Computed values

Task: estimate the r²SCAN+D4 result for zincblende mercuric telluride.
Answer: cell volume per atom 35 Å^3/atom
In the lab, it shows a volume of 34.01 Å³/atom (diffraction).

Q: What does BEEF-vdW give for α-ThC2 (C2/c)?
A: The E_f is -0.3 eV/atom.
As measured, ThC2 (C2/c) has a formation enthalpy of -117.2 kJ/mol (monoclinic, 298 K).

Q: What does OFR2 give for cubic silicon diphosphide?
A: The E_f is -0.1 eV/atom.

Task: estimate the r²SCAN, corrected for spin-orbit coupling result for K2WO4 (potassium wolframate) (#12).
Answer: E_f -2.4 eV/atom
When K2WO4 (C2/m) is measured, the formation enthalpy is -1581 kJ/mol.

Task: estimate the PBEsol, Reuss's bound at 300 K, on the crystal relaxed again in that result for BaTiSi3O9 (#188).
Answer: K0 111 GPa
Experimentally, it has a bulk modulus of 117.9 GPa (benitoite, low-pressure hexagonal, single crystal, single-crystal X-ray diffraction compression).

Task: estimate the r²SCAN+rVV10 result for Cr2N (chromium heminitride) (#162).
Answer: E_coh 4.58 eV/atom
Experimentally, Cr2N (P-31m) has a cohesive energy of 4.78 eV per atom (hexagonal, atomization enthalpy at 298 K, thermochemical cycle).

Q: What does r²SCAN+rVV10 give for galena (lead sulphide) (#225)?
A: The E_f is -0.7 eV/atom.
When it is measured, the formation enthalpy is -98 kJ/mol, or -0.508 eV/atom (298 K).

Task: estimate the RPBE result for C (Fd-3m).
Answer: K0 419 GPa
In experiments on C (Fd-3m), the bulk modulus is 443 GPa (diamond, 298 K).

Task: estimate the an optimally tuned hybrid with spin-orbit coupling result for rock-salt SrSe (Fm-3m) (on the r2SCAN+rVV10 structure).
Answer: calculated direct band gap 4.46 eV
Measurements on it find a smallest direct gap of 4.47 eV (NaCl type, single crystal, 2 K, direct gap at X point).

Q: What does LDA give for EuO (europium(II) oxide) (#225)?
A: The net magnetic moment μ is 3.4 μ_B/atom.
When it is measured, the saturation moment per atom is 3.4 μB (NaCl type, 0 K).

Task: estimate the PBE+D3 result for OsAl2 (#139).
Answer: cell volume per atom 14 Å^3/atom

Q: What does r²SCANh give for CsTbCdSe3 (Cmcm)?
A: The cell length a is 4.283 Å, the length of lattice vector b is 16.116 Å and the unit-cell edge length c is 11.173 Å.
As measured, it has a = 4.261, b = 15.832, c = 11.11 Å (153 K, diffraction, on the paper's own axes).